{"formula": "hexagonal zinc telluride", "sg": "P63mc", "xc": "r2SCAN", "average volume per atom [Å³ per atom]": 28.6, "observed": "volume 27.59 Å³/atom (diffraction)"}
{"formula": "Gd2O8SiW", "sg": "I-4", "xc": "MACE-MPA-0 (machine-learned potential)", "average volume per atom [Å³ per atom]": 12.4}
{"formula": "Hf2O8SnZr", "sg": "I-42m", "xc": "PBEsol", "average volume per atom [Å³ per atom]": 11.1}
{"formula": "Al2La3O9Ti", "sg": "Cmmm", "xc": "r2SCAN", "average volume per atom [Å³ per atom]": 11.3}
{"formula": "CaCo2Ge2", "sg": "I4/mmm", "xc": "AM05", "average volume per atom [Å³ per atom]": 15.6}
{"formula": "Al2CoCu", "sg": "P4/mmm", "case": "at 6 GPa", "xc": "PBE", "average volume per atom [Å³ per atom]": 12.0}
{"formula": "HfSiO4", "sg": "P21", "xc": "PET-MAD-S 1.6 (machine-learned potential)", "average volume per atom [Å³ per atom]": 9.9, "observed": "HfSiO4 (I41/amd): volume 10.73 Å³/atom (diffraction)"}
{"formula": "Fe2OS", "sg": "P-6m2", "case": "at 10 GPa", "xc": "PET-OMat-S (machine-learned potential)", "average volume per atom [Å³ per atom]": 12.7}
{"formula": "Al2LuO6Y", "sg": "P-3m1", "case": "-1.2% biaxial strain in the (0001) plane", "xc": "MACE-MPA-0 (machine-learned potential)", "average volume per atom [Å³ per atom]": 11.6}
{"formula": "ordered MoSe1.5Te0.5", "sg": "P3m1", "case": "-3% biaxial strain in the (0001) plane", "xc": "MACE-MPA-0+D3(BJ) (machine-learned potential)", "average volume per atom [Å³ per atom]": 20.5}
{"formula": "PtSi", "sg": "P213", "xc": "PET-MAD-S 1.6 (machine-learned potential)", "average volume per atom [Å³ per atom]": 14.9, "observed": "PtSi (Pnma): volume 14.95 Å³/atom (diffraction)"}
{"formula": "hafnium oxide", "sg": "Pbcn", "xc": "PET-OMat-S (machine-learned potential)", "average volume per atom [Å³ per atom]": 12.4, "observed": "HfO2 (P21/c): volume 11.53 Å³/atom (diffraction)"}
{"formula": "fcc platinum", "xc": "optB88-vdW", "average volume per atom [Å³ per atom]": 15.8, "observed": "volume 15.08 Å³/atom (diffraction)"}
{"formula": "PZT 50/50", "sg": "P4/mmm", "xc": "PBEsol", "average volume per atom [Å³ per atom]": 13.1}
{"formula": "ordered ZnS0.5Se0.5", "sg": "P-4m2", "xc": "PBEsol", "average volume per atom [Å³ per atom]": 20.8}
{"formula": "TbCo4B4", "sg": "P42/nmc", "xc": "PBE", "average volume per atom [Å³ per atom]": 9.7}
{"formula": "AlCNi3", "sg": "Pm-3m", "case": "-2.25% biaxial strain in the (001) plane", "xc": "PBEsol", "average volume per atom [Å³ per atom]": 10.1}
{"formula": "LuO8Si2Ta", "sg": "I-4m2", "xc": "LDA", "average volume per atom [Å³ per atom]": 10.6}
{"formula": "Cs2HfCl6", "sg": "Fm-3m", "xc": "r2SCAN", "average volume per atom [Å³ per atom]": 32.1}
{"formula": "Cl5IK6", "sg": "Cmmm", "xc": "PBEsol", "average volume per atom [Å³ per atom]": 32.5}
{"formula": "AlO6Sc3", "sg": "Cm", "xc": "MACE-MPA-0 (machine-learned potential)", "average volume per atom [Å³ per atom]": 11.5}
{"formula": "PbTiS3", "sg": "R3m", "xc": "LDA", "average volume per atom [Å³ per atom]": 20.3}
{"formula": "Cd2HfTiO6", "sg": "R3", "xc": "MACE-MPA-0 (machine-learned potential)", "average volume per atom [Å³ per atom]": 13.2}
{"formula": "ordered Cd0.5Hg0.5S", "sg": "P3m1", "xc": "PET-MAD-S 1.6 (machine-learned potential)", "average volume per atom [Å³ per atom]": 25.8}